* HfNb2TiO8 [Cmm2]: LAK (remark: doubtful: it includes the strain energy of another functional's geometry) ΔEf -3.13 eV atom⁻¹
* Pt8Bi2Te [P4/mmm, no. 123], P = 1.5 GPa: GGA-PBEsol a 3.960 Å, unit-cell parameter c 12.57 Å, density 17.74 g cm⁻³, average nearest-neighbor distance 2.772 Å, minimum first-shell coordination distance d_min of Te 2.729 Å, distance from Te to its farthest first-shell neighbor 2.729 Å
* rutile SnO2: LDA (remark: without LO-TO splitting) ω_max(Γ) 749 cm⁻¹; vs experiment: highest zone-centre phonon = 779.5 cm⁻¹ (rutile, powder, 80 K, Raman spectroscopy)
* KVSe2 [R3m, no. 160]: GGA-PBEsol ΔEf -0.86 eV atom⁻¹
* YB6 [Pm-3m, no. 221], +2.25% (111) biaxial strain: r²SCAN volume per atom 10.0 Å^3/atom
* ScYAl2O6 [I-42m, no. 121]: GGA-PBEsol ΔEf -3.32 eV atom⁻¹
* TiMo2CrB4 [Amm2, no. 38]: GGA-PBEsol net magnetic moment μ 0.00 Bohr magnetons per atom
* Sn2GeSe6 [P-31m, no. 162], +2.4% biaxial strain in (0001), no Poisson relaxation: r2SCAN+D3(BJ) theoretical Eg (direct) 0.876 eV
* face-centered cubic Cu: EAM (force field) G_Hill 47.94 GPa, E_VRH 128.9 GPa, second-order elastic constant C11 170.0 GPa, second-order elastic constant C12 121.8 GPa, second-order elastic constant C44 75.78 GPa, νH 0.344; vs experiment: shear modulus = 48 GPa (fcc), Young's modulus = 130 GPa (soft), C11 = 168 GPa (single crystal, 300 K), C12 = 121.4 GPa (cubic, single crystal, 298 K), C44 = 75.3 GPa (fcc), Poisson's ratio = 0.34 (isotropic)
* ordered Ge0.5Si0.5O2 [Cmmm, no. 65], +4.5% shear deformation between [001] and [010]: GGA-PBE average nearest-neighbor distance 1.808 Å, minimum first-shell coordination distance d_min of O 1.778 Å, distance from O to its farthest first-shell neighbor 1.955 Å
* FeSi-type RuSi [P213, no. 198]: GW (G0W0@PBEsol) (remark: doubtful: the step to a band edge, which was taken from another method's bands, may not hold here) theoretical energy band gap 0.37 eV; vs experiment: band gap = 0.31 eV (activated resistivity)
* CdSnS2 [R3m, no. 160], uniaxial strain ∥ [1-100]: -0.75%: PBE+D3(BJ) volume per atom 26.8 Å^3/atom
* MnRhNiSn [F-43m, no. 216]: GGA-PBE net magnetic moment μ 1.06 Bohr magnetons per atom; vs experiment: MnRhNiSn (L2_1 Heusler, Fm-3m): saturation moment per atom = 1.01 μB
* Pb2ZrTiO6 [Pmm2]: GGA-PBE density 7.521 g cm⁻³, average nearest-neighbor distance 2.044 Å, a 4.035 Å, b-axis lattice constant 7.987 Å, unit-cell parameter c 4.450 Å, ⟨d⟩ from the Zr site to its 6 NNs 2.138 Å
* VMoN2 [P4/mmm, no. 123]: WC (remark: doubtful) maximum local spin moment 0.405 μB
* TiCrN2 [P4/mmm], on the lattice of TiMoN2: GGA-PBE average nearest-neighbor distance 2.141 Å, ⟨d⟩ from the Cr site to its 6 NNs 2.145 Å
* WMo2 [P-3m1]: PET-OMAD-S (machine-learned potential) (remark: without LO-TO splitting) ω_max(Γ) 232 cm⁻¹
* NdOCl [Cmme, no. 67]: r²SCAN maximum local spin moment 2.680 μB
* CrNbO4 [Imm2, no. 44]: GGA-PBE density 3.245 g cm⁻³, average nearest-neighbor distance 1.884 Å, a 3.889 Å, b-axis lattice constant 5.807 Å, unit-cell parameter c 9.468 Å, ⟨d⟩ from the Cr site to its 5 NNs 1.940 Å
* ordered Mg0.5Zn0.5O [P3m1, no. 156], -0.75% (0001) biaxial strain: GGA-PBEsol (0001) out-of-plane strain 0.838 %
* MoCrO6 [Amm2, no. 38], +1.5% biaxial strain in (001), no Poisson relaxation: r²SCAN theoretical Eg (direct) 2.146 eV
* LiCoAl2 [Fm-3m, no. 225]: r²SCAN (remark: without LO-TO splitting) ω_max(Γ) 504 cm⁻¹
* TiAu2 [I4/mmm, no. 139]: r²SCAN volume per atom 16.9 Å^3/atom; vs experiment: volume = 16.74 Å³/atom (diffraction)
* ordered PtSb0.5As0.5 [P-6m2, no. 187], -1% (0001) biaxial strain: SevenNet-0 (machine-learned potential) strain-induced change in total energy 2.025 meV atom⁻¹, mean in-plane stress σ∥ (positive = tensile) -1.589 GPa